Computed values

formula & space group & system & theory & remark & result & lab value \\
\hline
Sc3Pd2 & P4/mmm, #123 & - & DFT (LDA) & doubtful: it includes the strain energy of another functional's geometry & formation energy per atom -0.70 eV per atom & - \\
In2Ga3As3Sb2 & Cm, #8 & - & DFT-r2SCAN & - & cell parameter a 14.16 Å; length of lattice vector b 4.258 Å; c-axis lattice parameter 10.43 Å; density 5.509 g/cm^3; nearest-neighbor distance averaged over all atoms 2.542 Å; ∠(a, c) of the conventional cell 119.5 degrees & - \\
LaCr2P2 & I4/mmm & (101) surface, 3.6 Å film & DFT-PBEsol & - & surface energy 1.74 J/m2 & - \\
LaIrSn3 & - & (100)-oriented slab, about 10 Å thick (on the ordered crystal's own axes), with Ge for the outermost Sn & DFT-PBEsol & - & density of states within about 0.2 eV of the Fermi energy 0.548 states/eV per atom & - \\
Mn2RuC6N6 & P-31m, #162 & - & PBEsol+DMFT & - & maximum PM-phase persistent d-shell moment 4.794 μ_B; largest instantaneous d-electron local moment 4.816 μ_B & - \\
ZrS3 & P21/m, #11 & - & DFT (LDA) & - & formation energy per atom -1.54 eV per atom & formation enthalpy -619.8 kJ/mol (powder, assessed value from Chemical Thermodynamics of Zirconium) \\
In2AlP2As & P3m1, #156 & Ru at the In position (site 1 of 4), 1 in 16 & DFT-r2SCAN & - & cell parameter a 4.102 Å; c-axis lattice parameter 20.14 Å; doped-site bond distance d_avg, averaged over the 4 nearest neighbours 2.343 Å; change in average atomic volume -1.223 % & - \\
Cd5Hg2Se7 & P1, #1 & neutral Hg vacancy (site 1 of 2), 28-atom cell, from the pure elements & DFT-PBEsol & - & ΔEf 2.37 eV & - \\
TiPd2 & I4/mmm, #139 & Sn at the Pd position, 1 in 18 & DFT-r2SCAN & - & cell parameter a 3.277 Å; c-axis lattice parameter 8.628 Å; doped-site bond distance d_avg, averaged over the 14 nearest neighbours 2.929 Å; change in average atomic volume 1.425 % & - \\
HfZrSe2Te2 & P3m1, #156 & - & r2SCAN+D3(BJ) & - & density of states within about 0.4 eV of the Fermi energy 0.192 states/eV per atom & - \\
LaAg6Al6 & C2/m, #12 & neutral Al vacancy (site 2 of 2), 26-atom cell & HSE12s & - & density of states within about 0.4 eV of the Fermi energy 0.289 states/eV per atom & - \\
In4P3Sb & P1 & Sn substituting for In (site 1 of 8), 1 in 16 & MS1 & doubtful: it includes the strain energy of another functional's geometry & substitution energy E_sub 1.03 eV & - \\
SrTcO3 & - & (110) film, about 10 Å thick (on the ordered crystal's own axes) & DFT (LDA) & - & ionization potential (IP) 4.04 eV & - \\
Ca2LaIn9 & P4/mmm, #123 & - & DFT-PBEsol & - & density of states within about 0.4 eV of the Fermi energy 0.496 states/eV per atom & - \\
Ba4Ga3Ge & Pmm2 & neutral Ge vacancy, 32-atom cell & DFT-r2SCAN & - & density of states within about 0.4 eV of the Fermi energy 0.847 states/eV per atom & - \\
MgCdSn4O6 & Cm, #8 & neutral O vacancy (next to 1 Cd, 1 Mg and 2 Sn), 36-atom cell & HSE06+D3(BJ) & - & theoretical largest Eg near the Fermi energy 1.647 eV; theoretical highest occupied to lowest unoccupied eigenvalue gap 1.647 eV & - \\
Mg4Pt2GaSi(11-20) & P-6m2, #187 & 4.3 Å film & DFT-HSE06 & - & theoretical energy band gap 0.00 eV & - \\
BaPt4Si4 & I4/m & (001) surface, 6.9 Å film & optB88-vdW & - & density of states within about 0.2 eV of the Fermi energy 0.431 states/eV per atom & - \\
NbAsSe5 & P21/m, #11 & - & rVV10 & - & formation energy per atom -0.38 eV per atom & - \\
W3GeSi5 & I4mm, #107 & - & DFT-PBEsol & - & C33 523.0 GPa; C44 202.4 GPa; Poisson's ratio (Voigt–Reuss–Hill average) 0.168; isotropic aggregate VP 6.809 km/s; transverse acoustic velocity vT in polycrystalline form 4.301 km/s; Debye temperature from elastic constants 590.1 K & - \\
Mg3Ga2Si3N8 & P-4, #81 & Ni at the Ga position (site 1 of 2), 1 in 4 & DFT-HSE06 & doubtful: it includes the strain energy of another functional's geometry & substitution energy E_sub 2.53 eV & - \\
Nb5WMo4 & P4/mmm, #123 & - & PET-OMAD-S (machine-learned potential) & - & V/N 16.3 Å³/atom & - \\
Ti2WAl & Fm-3m & (110) surface, 4.5 Å film & PET-OMAD-S (machine-learned potential) & - & surface energy 2.14 J/m2 & - \\
Y6Al2C & Fm-3m & (111) surface, 22.1 Å film & DFT-r2SCAN & - & work function 3.62 eV & - \\